First-principles data

Q: What does MACE-MPA-0 (machine-learned potential) give for CdRhPtBi in F-43m?
A: The formation energy from the elements is -0.1 eV per atom.

As measured, unstrained Li3LaBi2 (P-3m1) has a volume of 24.06 Å³/atom (200 K, diffraction).
Task: estimate the r²SCAN+D3(BJ)-ATM result for Li3LaBi2 in P-3m1, #164 (+1% biaxial strain in the (0001) plane).
Answer: volume 24 Å³ per atom

Q: What does rev-vdW-DF2 give for NbSeTe in P6_3mc, #186 (on the lattice of MoSeTe)?
A: The average nearest-neighbour interatomic distance is 2.649 Å and the Nb-site bond length averaged over the 6 nearest neighbours is 2.685 Å.

Q: What does GGA-PBEsol give for ordered Ga0.5Al0.5N in P3m1, #156 (-2% biaxial strain in the (0001) plane)?
A: The strain perpendicular to the (0001) plane is 1.027 %.

Q: What does DFT-LDA give for YLaAl2O6 in P-3m1, #164 (on the lattice of YLuAl2O6) (remark: doubtful)?
A: The effective mass of electrons is 0.43 m0.

Task: estimate the PBE+D3(BJ) result for VReS4 in P-3m1 (+1% biaxial strain in the (0001) plane).
Answer: magnetic moment per atom 0.1 μB per atom

Task: estimate the GGA-PBEsol result for AlBN2 in P3m1, #156.
Answer: directionally averaged hole effective mass (harmonic mean) 0.873 m0

Task: estimate the GGA-PBE result for BaSrCaMgSi2O8 in P3m1, #156 (+3% uniaxial strain along [0001], other dimensions held) (remark: doubtful).
Answer: directionally averaged hole effective mass (harmonic mean) 2.931 m0

Q: What does LAK give for ordered Mg0.75Zn0.25O in Cmmm, #65?
A: The volume is 9 Å³ per atom.

When unstrained ZnO (P63mc) is measured, the band gap is 3.3 eV (298 K).
Task: estimate the GW (G0W0@PBE) result for rock-salt ZnO in Fm-3m, #225 (+0.5% biaxial strain in the (001) plane).
Answer: calculated E_g 2.1 eV

Experimentally, HgV2P4O14 (P-1) has a = 4.848, b = 6.892, c = 8.077 Å (single crystal, single-crystal X-ray diffraction, on the paper's own axes).
Task: estimate the r²SCAN result for HgV2P4O14 in P-1, #2 (-1% biaxial strain in the (010) plane).
Answer: length of lattice vector a 4.782 Å, unit-cell parameter b 6.992 Å, cell length c 7.965 Å, calculated density 4.250 g/cm3, average nearest-neighbour interatomic distance 1.589 Å and distance from vanadium to the closest atom in its first coordination shell 1.929 Å

Task: estimate the EAM (force field) result for Al2Mo in P-3m1, #164 (remark: doubtful).
Answer: volume 18 Å³ per atom

Task: estimate the GGA-PBEsol result for IrSn4 in Ccce, #68 (+1.5% biaxial strain in the (001) plane, other dimensions held) (remark: doubtful).
Answer: strain energy 5.801 meV atom⁻¹

Q: What does EAM (force field) give for NiCo2AgAl2 in P-4m2, #115 (remark: doubtful: it relaxed to a cell whose proportions differ from the given one's by over 8%)?
A: The VRH shear modulus G is 17.28 GPa, the VRH-averaged elastic modulus E is 48.58 GPa, the c11 is 91.77 GPa, the c12 is 81.23 GPa, the c13 is 80.48 GPa and the c33 is 105.6 GPa.

Task: estimate the GGA-PBE result for ordered CdS0.6Se0.4 in Cm, #8 (+3% biaxial strain in the (001) plane, other dimensions held).
Answer: calculated minimum direct band gap 0.621 eV

Q: What does GGA-PBE give for MnNi2Ge2 in Cmcm, #63?
A: The distance from nickel to the furthest atom in its first coordination sphere is 2.769 Å.

Task: estimate the r²SCAN result for Ce3HfO8 in P4/mmm, #123.
Answer: formation energy from the elements -3.7 eV per atom

Task: estimate the DFT-LDA result for a sheet of Bi5SbSeTe8 (-0.75% uniaxial strain along a shortest lattice vector).
Answer: electron affinity 4.7 eV

Q: What does GGA-PBE give for SnWO5 in Pm, #6 (at 16 GPa)?
A: The volume is 12 Å³ per atom.

Task: estimate the GGA-PBEsol result for HfTaGeO6 in Imm2, #44 (at 10 GPa).
Answer: calculated E_g 0.0 eV

Q: What does DFT-LDA give for TiMoRu3Co3 in Pm, #6 (remark: doubtful: it includes the strain energy of another functional's geometry)?
A: The formation energy from the elements is -0.1 eV per atom.

Task: estimate the GGA-PBE result for BaNiHfO4 in I4mm, #107 (remark: doubtful).
Answer: D(E) averaged from about 0.2 eV below to about 0.2 eV above E_F 0.189 states/eV per atom

Q: What does GGA-PBE give for NaTiO3 in P4mm?
A: The volume is 14 Å³ per atom.

Experiment gives unstrained MgS (Fm-3m) a volume of 17.61 Å³/atom (diffraction).
Task: estimate the PET-OMat-S+D3(BJ) (machine-learned potential) result for MgS in P3m1, #156 (+2% biaxial strain in the (0001) plane).
Answer: volume 23 Å³ per atom